InGa3PSb3 [R3m] | PET-OMat-S (machine-learned potential) | arithmetic mean of the Voigt and Reuss shear moduli: 26.80 GPa | Young's modulus (Voigt–Reuss–Hill average): 67.51 GPa | c11: 86.72 GPa | c12: 30.13 GPa | c13: 23.36 GPa | c33: 93.49 GPa
monoclinic Cd2PbHgSTe3 [Pm] | DFT-PBEsol | arithmetic mean of the Voigt and Reuss shear moduli: 5.52 GPa | Young's modulus (Voigt–Reuss–Hill average): 15.82 GPa | highest zone-center phonon frequency of the computed cell: 261.5 cm⁻¹ | Voigt-Reuss-Hill Poisson ratio ν_VRH: 0.433 | polycrystalline longitudinal sound velocity: 2.728 km s⁻¹ | transverse elastic wave velocity in the polycrystal: 0.934 km s⁻¹
GaGe2Sb [I-42d] | MACE-MPA-0 (machine-learned potential) | arithmetic mean of the Voigt and Reuss shear moduli: 14.41 GPa | Young's modulus (Voigt–Reuss–Hill average): 39.20 GPa | c11: 54.98 GPa | c12: 40.67 GPa | c13: 41.15 GPa | c33: 65.65 GPa
tetragonal BeAg2SnS4 [I-42m] | DFT (LDA) | arithmetic mean of the Voigt and Reuss shear moduli: 23.64 GPa | Young's modulus (Voigt–Reuss–Hill average): 64.39 GPa | c11: 90.78 GPa | c12: 66.78 GPa | c13: 68.93 GPa
trigonal NaIrS2 [P-3m1] | PET-OMAD-S (machine-learned potential) | arithmetic mean of the Voigt and Reuss shear moduli: 38.55 GPa | Young's modulus (Voigt–Reuss–Hill average): 98.56 GPa | c11: 170.7 GPa | c12: 58.15 GPa | c13: 36.76 GPa | c33: 95.77 GPa
rhombohedral Ni3Zn3Si [R-3m] | DFT-HSE06 | arithmetic mean of the Voigt and Reuss shear moduli: 44.30 GPa | Young's modulus (Voigt–Reuss–Hill average): 120.5 GPa | c11: 241.1 GPa | c12: 115.2 GPa | c13: 89.67 GPa | c33: 220.5 GPa
tetragonal Ni5PdCu2 [I4/mmm] | EAM (force field) | arithmetic mean of the Voigt and Reuss shear moduli: 67.58 GPa | Young's modulus (Voigt–Reuss–Hill average): 176.6 GPa | c11: 263.7 GPa | c12: 65.40 GPa | c13: 126.6 GPa | c33: 203.0 GPa
BaCdOS [P63mc] | DFT-PBEsol | arithmetic mean of the Voigt and Reuss shear moduli: 21.97 GPa | Young's modulus (Voigt–Reuss–Hill average): 58.36 GPa | c11: 96.08 GPa | c12: 51.45 GPa | c13: 41.66 GPa
HgInSbSe [R3m] | DFT-r2SCAN | arithmetic mean of the Voigt and Reuss shear moduli: 17.98 GPa | Young's modulus (Voigt–Reuss–Hill average): 47.40 GPa | c11: 69.14 GPa | c12: 29.08 GPa | c13: 28.28 GPa | c33: 81.75 GPa
monoclinic YLuGa2Te6 [Cm] | PET-MAD-S 1.6+D3(BJ) (machine-learned potential) | arithmetic mean of the Voigt and Reuss shear moduli: 13.61 GPa | Young's modulus (Voigt–Reuss–Hill average): 34.89 GPa | highest zone-center phonon frequency of the computed cell: 221.7 cm⁻¹ | formation energy referenced to the Cmc21 phases of LuGaTe3 and YGaTe3: 0.202 meV/atom | Voigt-Reuss-Hill Poisson ratio ν_VRH: 0.282
Pd5Sn [R32] | MACE-MPA-0 (machine-learned potential) | arithmetic mean of the Voigt and Reuss shear moduli: 36.96 GPa | Young's modulus (Voigt–Reuss–Hill average): 102.4 GPa | c11: 204.4 GPa | c12: 139.0 GPa | c13: 101.4 GPa | c33: 237.4 GPa
TiPtCu2 [I4/mmm] | PET-OMAD-S (machine-learned potential) | arithmetic mean of the Voigt and Reuss shear moduli: 61.46 GPa | Young's modulus (Voigt–Reuss–Hill average): 164.8 GPa | c11: 245.2 GPa | c12: 170.7 GPa | c13: 135.4 GPa | c33: 204.4 GPa
hexagonal Mo2Se3Te [P-6m2] | PET-OMAD-S+D3(BJ) (machine-learned potential) | arithmetic mean of the Voigt and Reuss shear moduli: 44.85 GPa | Young's modulus (Voigt–Reuss–Hill average): 111.1 GPa | c11: 177.2 GPa | c12: 53.69 GPa | c13: 28.60 GPa | c33: 96.66 GPa
cubic Sr2TlTaO6 [Fm-3m] | PET-MAD-S 1.6 (machine-learned potential) | arithmetic mean of the Voigt and Reuss shear moduli: 36.15 GPa | Young's modulus (Voigt–Reuss–Hill average): 100.3 GPa | c11: 262.0 GPa | c12: 91.23 GPa | c44: 18.56 GPa | Voigt-Reuss-Hill Poisson ratio ν_VRH: 0.387
Ba2Cu2HfSeS4 [C2/m] | MACE-MPA-0 (machine-learned potential) | arithmetic mean of the Voigt and Reuss shear moduli: 25.32 GPa | Young's modulus (Voigt–Reuss–Hill average): 65.27 GPa | highest zone-center phonon frequency of the computed cell: 302.5 cm⁻¹ | formation energy referenced to the C2/m phases of Ba2Cu2HfS5 and Ba2Cu2HfSe5: 5.889 meV/atom | Voigt-Reuss-Hill Poisson ratio ν_VRH: 0.289 | polycrystalline longitudinal sound velocity: 3.936 km s⁻¹
SnSi11 [Pmm2] | PET-OMAD-S (machine-learned potential) | arithmetic mean of the Voigt and Reuss shear moduli: 44.24 GPa | Young's modulus (Voigt–Reuss–Hill average): 112.5 GPa | Voigt-Reuss-Hill Poisson ratio ν_VRH: 0.271 | Vickers hardness (empirical model): 6.680 GPa | polycrystalline longitudinal sound velocity: 7.074 km s⁻¹ | transverse elastic wave velocity in the polycrystal: 3.964 km s⁻¹
tetragonal MoV4 [I4/m] | MACE-MPA-0 (machine-learned potential) | arithmetic mean of the Voigt and Reuss shear moduli: 41.36 GPa | Young's modulus (Voigt–Reuss–Hill average): 116.2 GPa | c11: 279.4 GPa | c12: 188.7 GPa | c13: 139.7 GPa | c33: 322.8 GPa
tetragonal Ti8In [I4/mmm] | PET-OMat-S (machine-learned potential) | arithmetic mean of the Voigt and Reuss shear moduli: 38.47 GPa | Young's modulus (Voigt–Reuss–Hill average): 102.2 GPa | c11: 158.4 GPa | c12: 62.65 GPa | c13: 85.02 GPa | c33: 116.2 GPa
rhombohedral Mg5SSeTe3 [R3m] | MACE-MPA-0 (machine-learned potential) | arithmetic mean of the Voigt and Reuss shear moduli: 14.54 GPa | Young's modulus (Voigt–Reuss–Hill average): 39.26 GPa | c11: 67.96 GPa | c12: 33.75 GPa | c13: 28.74 GPa | c33: 73.30 GPa
rhombohedral CsBiTe2 [R3m] | PET-OMat-S+D3(BJ) (machine-learned potential) | arithmetic mean of the Voigt and Reuss shear moduli: 13.17 GPa | Young's modulus (Voigt–Reuss–Hill average): 33.93 GPa | c11: 40.13 GPa | c12: 17.66 GPa | c13: 19.67 GPa | c33: 47.34 GPa
NaHgSbTe4 [I-4] | MACE-MPA-0 (machine-learned potential) (remark: doubtful: it relaxed to a cell whose proportions differ from the given one's by over 8%) | arithmetic mean of the Voigt and Reuss shear moduli: 3.50 GPa | Young's modulus (Voigt–Reuss–Hill average): 9.41 GPa | c11: 14.00 GPa | c12: 5.23 GPa | c13: 10.69 GPa | c33: 15.43 GPa
Pb2CdSSe2 [Imm2] | DFT (LDA) | arithmetic mean of the Voigt and Reuss shear moduli: 23.26 GPa | Young's modulus (Voigt–Reuss–Hill average): 62.38 GPa | Voigt-Reuss-Hill Poisson ratio ν_VRH: 0.341 | polycrystalline longitudinal sound velocity: 3.451 km s⁻¹ | transverse elastic wave velocity in the polycrystal: 1.695 km s⁻¹ | elastic Debye temperature θ_D: 195.1 K
tetragonal KRb2CuO2 [I4/mmm] | SOGGA | arithmetic mean of the Voigt and Reuss shear moduli: 11.37 GPa | Young's modulus (Voigt–Reuss–Hill average): 30.44 GPa | c11: 55.36 GPa | c12: 9.69 GPa | c13: 17.11 GPa
ZrTeS4 [P2/m] | rVV10 | arithmetic mean of the Voigt and Reuss shear moduli: 22.21 GPa | Young's modulus (Voigt–Reuss–Hill average): 55.31 GPa | Voigt-Reuss-Hill Poisson ratio ν_VRH: 0.245
rhombohedral RbCl3 [R-3m] | MACE-MPA-0+D3(BJ) (machine-learned potential) | arithmetic mean of the Voigt and Reuss shear moduli: 2.69 GPa | Young's modulus (Voigt–Reuss–Hill average): 7.51 GPa | c11: 16.84 GPa | c12: 11.62 GPa | c13: 8.65 GPa | c33: 16.61 GPa
orthorhombic Ni3Pd3In2Sn4 [Imm2] | PET-OMat-S (machine-learned potential) | arithmetic mean of the Voigt and Reuss shear moduli: 38.36 GPa | Young's modulus (Voigt–Reuss–Hill average): 102.8 GPa | highest zone-center phonon frequency of the computed cell: 229.1 cm⁻¹ | formation energy referenced to the P6/mmm phases of Ni3InSn2 and Pd3InSn2: 28.65 meV/atom | Voigt-Reuss-Hill Poisson ratio ν_VRH: 0.340 | polycrystalline longitudinal sound velocity: 4.288 km s⁻¹
hexagonal Zr2Zn2GaSn [P-6m2] | PET-OMAD-S (machine-learned potential) | arithmetic mean of the Voigt and Reuss shear moduli: 60.12 GPa | Young's modulus (Voigt–Reuss–Hill average): 152.0 GPa | c11: 188.4 GPa | c12: 79.13 GPa | c13: 73.76 GPa | c33: 145.8 GPa
rhombohedral Sc4InAl2N7 [R3m] | PET-MAD-S 1.6 (machine-learned potential) | arithmetic mean of the Voigt and Reuss shear moduli: 143.6 GPa | Young's modulus (Voigt–Reuss–Hill average): 351.4 GPa | c11: 423.0 GPa | c12: 122.2 GPa | c13: 89.76 GPa | c33: 458.2 GPa
scheelite CaWO4 | DFT-r2SCAN | arithmetic mean of the Voigt and Reuss shear moduli: 38.07 GPa | Young's modulus (Voigt–Reuss–Hill average): 99.36 GPa | c11: 152.2 GPa | c12: 68.29 GPa | c13: 47.99 GPa | c33: 135.6 GPa; vs expt.: shear modulus = 37 GPa, Young's modulus = 96 GPa, C11 = 143.9 GPa (300 K, ultrasound velocities), C12 = 55.4 GPa (single crystal, 293 K), C13 = 50.4 GPa (single crystal, 293 K), C33 = 128 GPa (single crystal, 293 K)
orthorhombic In3Ga2AlAs6 [Pmm2] | DFT-PBEsol | arithmetic mean of the Voigt and Reuss shear moduli: 32.63 GPa | Young's modulus (Voigt–Reuss–Hill average): 83.31 GPa | Voigt-Reuss-Hill Poisson ratio ν_VRH: 0.277 | Vickers hardness (empirical model): 4.927 GPa | polycrystalline longitudinal sound velocity: 4.488 km s⁻¹ | transverse elastic wave velocity in the polycrystal: 2.494 km s⁻¹
rhombohedral NaTaN2 [R-3m] | PET-OMAD-S (machine-learned potential) | arithmetic mean of the Voigt and Reuss shear moduli: 92.94 GPa | Young's modulus (Voigt–Reuss–Hill average): 227.1 GPa | c11: 398.2 GPa | c12: 92.52 GPa | c13: 36.77 GPa | c33: 190.4 GPa
Zn2HgSe2Te [Cm] | Stillinger-Weber (force field) | arithmetic mean of the Voigt and Reuss shear moduli: 23.02 GPa | Young's modulus (Voigt–Reuss–Hill average): 61.70 GPa | Voigt-Reuss-Hill Poisson ratio ν_VRH: 0.340 | polycrystalline longitudinal sound velocity: 3.801 km s⁻¹ | transverse elastic wave velocity in the polycrystal: 1.870 km s⁻¹ | elastic Debye temperature θ_D: 211.2 K